Calculated properties

Formula  Symmetry  Case  Method  Remark  Result  experiment
RbAgCdS2  P2/c  -  PET-OMAD-S (machine-learned potential)  without LO-TO splitting  highest optical phonon frequency at Γ 329 cm^-1  -
CuCaAlSe3  Cm  -  r2SCAN  -  average electron effective mass 0.23 m_e  -
Sr3MnN3  P6_3/m  -  PBEsol  -  total magnetic moment per atom 0.17 μB per atom  -
Mg3Hg2S5  I-4m2  same cell size and shape as Mg3Hg2Se5  r2SCAN  -  direction-averaged hole mass mh (harmonic mean) 0.583 m_e; polycrystalline shear modulus in the Voigt-Reuss-Hill approximation 19.98 GPa; E_Hill 49.28 GPa; elastic stiffness constant C11 62.41 GPa; elastic stiffness constant C12 8.33 GPa  -
Ti2SnO  P6_3/mmc  -  PBEsol+DMFT  -  largest long-lived d-shell local moment in the paramagnetic state 0.199 μB; highest instantaneous on-site magnetic moment of the d electrons 1.614 μB; m*/m_band 1.273  -
Ag5Pt2  I4/mmm  -  HSE06  -  E_form 0.00 eV per atom  -
Ba3ScAl2O9  P-3m1  -  r2SCAN  -  E_form -2.90 eV per atom  -
PdNi2Zn  P4/mmm  -  PBEsol  -  density of electronic states g(E) within roughly 0.2 eV on either side of the Fermi level 0.990 states/eV per atom; ⟨vF⟩ 2.867 10⁵ m/s; spin polarisation of the electronic states near the Fermi level -42.43 %; polycrystalline shear modulus in the Voigt-Reuss-Hill approximation 66.20 GPa; E_Hill 177.9 GPa; elastic stiffness constant C11 235.3 GPa  -
ReFe2Al  F-43m  -  SevenNet-0 (machine-learned potential)  without LO-TO splitting  highest optical phonon frequency at Γ 357 cm^-1  -
C28H32ZnO9  C2  -  HSE06+D3  -  theoretical density 1.526 g/cm³; mean nearest-neighbour distance 1.142 angstrom; unit cell dimension a 29.49 angstrom; b 5.773 angstrom; unit-cell edge length c 7.418 angstrom; β angle of the conventional unit cell 95.44 °  -
Zn8SSe7  P3m1  -  PET-OMat-S (machine-learned potential)  -  E_form -0.72 eV per atom  -
C6H2B2Br2Se4  P-1  same cell size and shape as C6H2B2Cl2Se4  rev-vdW-DF2  -  calculated band gap Eg 2.89 eV  -
Ti3Fe2Pd  P4/mmm  -  PET-OMat-S (machine-learned potential)  -  E_form -0.45 eV per atom  -
Mg2WMo  P4mm  -  MACE-MPA-0 (machine-learned potential)  -  volume per atom 18.1 Å³/atom  -
Sc4ZrCd5  P4/mmm  -  optB88-vdW  -  density of electronic states g(E) within roughly 0.2 eV on either side of the Fermi level 1.121 states/eV per atom  -
Sc2Hg3Sb4  P-43m  uniaxially strained by +2.4% along [110]  vdW-DF2  -  average electron effective mass 0.26 m_e  -
C4H12Br6O4Ta2  P-1  0.5 GPa  r2SCAN+D3(BJ)  doubtful: two programs disagree under rVV10  average electron effective mass 7.63 m_e  -
BaLa2O2  I4/mmm  -  r2SCAN  -  E_form -2.46 eV per atom  -
CrHf2NbN4  I-4m2  same cell size and shape as CrTi2NbN4  r2SCAN  -  calculated band gap Eg 0.00 eV  -
Ti8N  P42/mnm  -  HSE06  -  density of electronic states g(E) within roughly 0.4 eV on either side of the Fermi level 0.868 states/eV per atom  -
MnAl  P4/mmm  uniaxially strained by -2.25% along [001]  PBEsol+SOC  -  total magnetic moment per atom 1.12 μB per atom  -
MgNa2SnSe4  I-4  -  r2SCAN  -  average electron effective mass 0.31 m_e  -
In2Al5As6Sb  R3m  uniaxially strained by -0.75% along [1-100]  PET-MAD-S 1.6 (machine-learned potential)  -  E_strain 0.353 meV per atom; uniaxial stress (tension positive) -0.623 GPa  -
Ga2Se2Te  I4_1md  (100) biaxial strain, ε = -0.5%  r2SCAN  -  volume per atom 28.9 Å³/atom  unstrained Ga2Se2Te (I41md): volume = 28.26 Å³/atom (diffraction)